{"compound": "K2NiF4-type Ba₂ZrO₄", "system": "+3% [001] uniaxial strain, lateral dimensions fixed", "method": "HSE06", "optical absorption threshold at 10 per micron [eV]": 5.656, "reflectance at 589 nm [%]": 10.57, "real refractive index (589 nm)": 1.964, "extinction coefficient at 589 nm": 0.000, "real refractive index (193 nm)": 2.633, "extinction coefficient at 193 nm": 0.657}
{"compound": "tantalum pentoxide", "space_group": "No. 12", "system": "+1.5% [001]/[010] shear strain", "method": "HSE06", "optical absorption threshold at 10 per micron [eV]": 5.219, "reflectance at 589 nm [%]": 8.610, "real refractive index (589 nm)": 1.831, "extinction coefficient at 589 nm": 0.000, "real refractive index (193 nm)": 2.080, "extinction coefficient at 193 nm": 0.581, "expt.": "unstrained Ta2O5 (phase not stated): refractive index = 2.28 (at 400 nm)"}
{"compound": "tetragonal bismuth titanate", "system": "at p = 7.5 GPa", "method": "r2SCAN", "optical absorption threshold at 10 per micron [eV]": 3.651, "reflectance at 589 nm [%]": 22.29, "real refractive index (589 nm)": 2.789, "extinction coefficient at 589 nm": 0.000, "real refractive index (193 nm)": 2.513, "extinction coefficient at 193 nm": 1.862, "expt.": "Bi4Ti3O12 (phase not stated) at ambient pressure: refractive index = 2.6725 (at 589 nm)"}
{"compound": "defect chalcopyrite manganese gallium selenide", "system": "+0.5% uniaxial deformation along [001]", "method": "HSE06", "optical absorption threshold at 10 per micron [eV]": 3.617, "reflectance at 589 nm [%]": 19.54, "real refractive index (589 nm)": 2.584, "extinction coefficient at 589 nm": 0.000, "real refractive index (193 nm)": 2.449, "extinction coefficient at 193 nm": 1.737}
{"compound": "cadmium hexafluorozirconate", "space_group": "No. 67", "system": "keeping the PbZrF₆ lattice", "method": "PBEsol", "optical absorption threshold at 10 per micron [eV]": 4.816, "reflectance at 589 nm [%]": 6.743, "real refractive index (589 nm)": 1.702, "extinction coefficient at 589 nm": 0.000, "real refractive index (193 nm)": 2.006, "extinction coefficient at 193 nm": 0.172}
{"compound": "Bi₂GeN₂O₂", "space_group": "No. 164", "method": "SCAN", "optical absorption threshold at 10 per micron [eV]": 2.232, "reflectance at 589 nm [%]": 31.14, "real refractive index (589 nm)": 3.491, "extinction coefficient at 589 nm": 0.327, "real refractive index (193 nm)": 1.675, "extinction coefficient at 193 nm": 1.694}
{"compound": "α-selenium dioxide", "system": "+4.5% [110]/[001] shear strain", "method": "r2SCAN+D3(BJ)", "optical absorption threshold at 10 per micron [eV]": 4.405, "reflectance at 589 nm [%]": 13.28, "real refractive index (589 nm)": 2.147, "extinction coefficient at 589 nm": 0.000, "real refractive index (193 nm)": 1.953, "extinction coefficient at 193 nm": 1.248, "expt.": "unstrained SeO2 (P42/mbc): refractive index = 1.76 (at 589 nm)"}
{"compound": "SrPbPBr", "space_group": "No. 25", "method": "rMGGAC", "optical absorption threshold at 10 per micron [eV]": 2.607, "reflectance at 589 nm [%]": 20.93, "real refractive index (589 nm)": 2.615, "extinction coefficient at 589 nm": 0.401, "real refractive index (193 nm)": 1.232, "extinction coefficient at 193 nm": 1.051}
{"compound": "gallium(III) selenide", "space_group": "No. 62", "method": "mBEEF", "optical absorption threshold at 10 per micron [eV]": 2.917, "reflectance at 589 nm [%]": 23.84, "real refractive index (589 nm)": 2.908, "extinction coefficient at 589 nm": 0.036, "real refractive index (193 nm)": 2.271, "extinction coefficient at 193 nm": 2.111, "expt.": "Ga2Se3 (F-43m): refractive index = 2.7 (Wemple-DiDomenico fit to the index from reflectance below the gap)"}
{"compound": "Ba3As2S8", "space_group": "P-3m1", "system": "+1.5% biaxial strain in the (0001) plane", "method": "PBEsol", "optical absorption threshold at 10 per micron [eV]": 2.863, "reflectance at 589 nm [%]": 23.12, "real refractive index (589 nm)": 2.838, "extinction coefficient at 589 nm": 0.188, "real refractive index (193 nm)": 2.022, "extinction coefficient at 193 nm": 2.125}
{"compound": "LuPO4", "space_group": "I41/amd", "system": "on the lattice of LuSbO4", "method": "HSE06", "optical absorption threshold at 10 per micron [eV]": 7.085, "reflectance at 589 nm [%]": 6.777, "real refractive index (589 nm)": 1.704, "extinction coefficient at 589 nm": 0.000, "real refractive index (193 nm)": 2.030, "extinction coefficient at 193 nm": 0.005}
{"compound": "Cu₂CdSiS₄", "space_group": "No. 121", "method": "HSE06", "optical absorption threshold at 10 per micron [eV]": 3.732, "reflectance at 589 nm [%]": 18.58, "real refractive index (589 nm)": 2.515, "extinction coefficient at 589 nm": 0.000, "real refractive index (193 nm)": 2.414, "extinction coefficient at 193 nm": 1.529}